{"compound": "LiSnP", "space_group": "R-3m", "method": "rev-vdW-DF2", "D_calc [g/cm3]": 4.17, "electronic density of states at the Fermi level N(E_F) [per eV per atom]": 0.062}
{"compound": "Cu2TiO3", "space_group": "C2/m", "method": "hybrid DFT (HSE06)", "calculated band-gap energy [eV]": 2.40}
{"compound": "ordered In0.5Al1.5Te3", "space_group": "P1", "method": "DFT (r2SCAN)", "net magnetization [μB per atom]": 0.00}
{"compound": "NaGdPd2F8", "space_group": "I422", "method": "DFT (r2SCAN)", "average volume per atom [Å^3/atom]": 13.5}
{"compound": "LiAg3O2", "space_group": "Ibam", "method": "r²SCAN+rVV10", "heat of formation [eV/atom]": -0.67}
{"compound": "NaFe2O3", "space_group": "P2", "method": "r²SCAN+U", "net magnetization [μB per atom]": 0.00}
{"compound": "TlAg6Te3", "space_group": "P63", "method": "DFT (PBE)", "heat of formation [eV/atom]": -0.09}
{"compound": "CeCo3B2", "space_group": "P6/mmm", "method": "DFT (r2SCAN)", "D_calc [g/cm3]": 8.53, "ΔE vs. competing phases [meV per atom]": -13, "cohesive energy E_c [eV/atom]": 5.48, "electronic density of states at the Fermi level N(E_F) [per eV per atom]": 0.42}
{"compound": "Ta4WNi2Os", "space_group": "P4mm", "method": "DFT (PBE)", "average volume per atom [Å^3/atom]": 15.6}
{"compound": "MgCo2NiC", "space_group": "P4/mmm", "system": "compare: mixture", "method": "LDA against the same mixture", "LDA energy relative to the mixture of competing phases [meV per atom]": -95}
{"compound": "BaIn2As2", "space_group": "P63/mmc", "method": "DFT (r2SCAN)", "average volume per atom [Å^3/atom]": 30.3}
{"compound": "Mn7ThO12", "space_group": "Im-3", "method": "hybrid DFT (HSE06)", "E_g^HSE06 [eV]": 0.00}
{"compound": "La6CoInSi", "space_group": "Immm", "method": "DFT (r2SCAN)", "remark": "the magnetic order is undecided", "maximum local magnetic moment [μB]": 1.06, "saturation magnetic polarisation J_s [T]": 0.00, "spin polarization ratio at the Fermi energy (absolute value) [%]": 13, "energy change from FM to the most stable non-FM ordering [meV per magnetic atom]": 3}
{"compound": "kagome metal CsTi3Bi5", "method": "r²SCAN+rVV10", "average volume per atom [Å^3/atom]": 30.2}
{"compound": "RbClF2", "space_group": "P4/mmm", "method": "diffusion Monte Carlo on cohesion (with LDA's fixed nodes)", "E_coh (DMC) [eV/atom]": 2.66}
{"compound": "Cs2Co3S4", "space_group": "Ibam", "method": "DFT (r2SCAN)", "maximum local magnetic moment [μB]": 2.26, "saturation magnetic polarisation J_s [T]": 0.00, "energy change from FM to the most stable non-FM ordering [meV per magnetic atom]": -152}
{"compound": "GdCo2Ni2B4", "space_group": "P42mc", "method": "DFT (r2SCAN)", "calculated band-gap energy [eV]": 0.00}
{"compound": "Mg2PbAs2", "space_group": "P-3m1", "method": "r²SCAN+rVV10", "average volume per atom [Å^3/atom]": 24.3}
{"compound": "LaGdCoAlO6", "space_group": "Pm", "method": "r²SCAN+U", "average volume per atom [Å^3/atom]": 10.8}
{"compound": "KBa3SnSb", "space_group": "R3m", "system": "temperature: 300", "method": "Boltzmann equation in PET-MAD (on a structure that the potential relaxed and DFT didn't)", "thermal-conductivity-weighted median phonon mean free path at 300 K from the BTE with a machine-learning interatomic potential [nm]": 28.3}
{"compound": "ScWC2", "space_group": "P63/mmc", "method": "DFT (PBE)", "compression modulus [GPa]": 256}
{"compound": "NaRa2IO6", "space_group": "Fm-3m", "method": "DFT (r2SCAN)", "calculated minimum vertical gap between the valence and conduction bands [eV]": 3.09}
{"compound": "CeV4Si2N2", "space_group": "Cmmm", "method": "DFT (PBE)", "net magnetization [μB per atom]": 0.00}
{"compound": "Gd2Re2Si2C", "space_group": "C2/m", "method": "DFT (r2SCAN)", "net magnetization [μB per atom]": 0.00}
{"compound": "Li3PtTl", "space_group": "R3m", "method": "DFT (PBEsol)", "heat of formation [eV/atom]": -0.37}
{"compound": "MgCd2S3", "space_group": "Cmc21", "method": "r²SCAN+rVV10", "D_calc [g/cm3]": 3.96, "ΔE vs. competing phases [meV per atom]": 17, "cohesive energy E_c [eV/atom]": 3.36}
{"compound": "Ba3CoO4", "space_group": "R-3c", "method": "DFT (r2SCAN)", "D_calc [g/cm3]": 5.97, "ΔE vs. competing phases [meV per atom]": -17, "cohesive energy E_c [eV/atom]": 5.20}
{"compound": "CaO6", "space_group": "Fddd", "method": "DFT (r2SCAN)", "D_calc [g/cm3]": 2.11, "ΔE vs. competing phases [meV per atom]": 207, "cohesive energy E_c [eV/atom]": 3.47}
{"compound": "Lu4Hf3N4S6", "space_group": "Pm", "method": "hybrid DFT (HSE06)", "calculated minimum vertical gap between the valence and conduction bands [eV]": 1.71, "D_calc [g/cm3]": 7.92, "ΔE vs. competing phases [meV per atom]": 70}
{"compound": "LiNbO3-type FeScO3", "method": "r²SCAN+U", "maximum local magnetic moment [μB]": 3.91, "saturation magnetic polarisation J_s [T]": 0.00, "energy change from FM to the most stable non-FM ordering [meV per magnetic atom]": -165, "lab value": "ordered moment 3.71 μB (for Fe, roughly, at 5 K)"}
{"compound": "LuBO3 (lutetium orthoborate)", "space_group": "Cm", "method": "DFT (PBE)", "heat of formation [eV/atom]": -2.97}
{"compound": "Ra2TiO3(TeO3)", "space_group": "R3m", "method": "DFT (r2SCAN)", "calculated band-gap energy [eV]": 2.94}